r²SCAN+rVV10 predicts that AgC12N2H8Cl (space group C2, monoclinic) has a mean atomic volume of 10.4 Å^3/atom. Experiment gives AgC12N2H8Cl (C2) a volume of 11.08 Å³/atom (296 K, diffraction).